Calculated properties

[r2SCAN] Ba2Bi2O2Se3 (C2/m): calculated smallest direct gap = 1.698 eV
[GLLB-SC] ordered In0.5Ga0.5N (P3m1): calculated smallest direct gap = 1.032 eV; vs measured: In0.5Ga0.5N (alloy, wurtzite, P63mc): band gap = 1.75 eV (film, 295 K, optical absorption)
[LDA] LaHS2 (P21/m), -3% uniaxial strain along [100]: calculated smallest direct gap = 2.399 eV
[PBEsol] MgGaTlSe2Te2 (C2): calculated smallest direct gap = 0.377 eV
[GW (G0W0@r2SCAN)] ordered Sc0.5In0.25Al0.25N (P2/m), +3.6% uniaxial strain along [100]: calculated smallest direct gap = 2.734 eV
[HSE06] NaTlO2 (R3m): calculated smallest direct gap = 1.768 eV
[HSE06] LaSi2NbO8 (I-4m2), on the lattice of YSi2NbO8: calculated smallest direct gap = 4.005 eV
[DD-PBE0] Al2BP3 (P3m1), -0.5% biaxial strain in the (0001) plane: calculated smallest direct gap = 1.966 eV
[HSE06] Sr3In4O9 (R3), on the lattice of Sr3Lu4O9: calculated smallest direct gap = 2.901 eV
[HSE06] Ga3B2P5 (R3m): calculated smallest direct gap = 1.508 eV
[HSE06] Hf2PtS2Se4 (P3m1): calculated smallest direct gap = 1.748 eV, hole effective mass mh* harmonically averaged over directions = 0.725 m₀
[LDA] SnSi2 (I-4m2): calculated smallest direct gap = 0.272 eV
[HSE06] BaBeSiO4 (Cm): calculated smallest direct gap = 6.394 eV
[B1WC] Sr2CN2F2 (P-3m1): calculated smallest direct gap = 5.107 eV
[BEEF-vdW] ordered W0.5Mo0.5S2 (P-6m2), -2% uniaxial strain along [11-20]: calculated smallest direct gap = 1.492 eV; vs measured: unstrained W0.5Mo0.5S2 (alloy, P63/mmc): smallest direct gap = 1.92 eV (80 K, reflectance)
[HSE06] Al3P2As (P-4m2): calculated smallest direct gap = 2.181 eV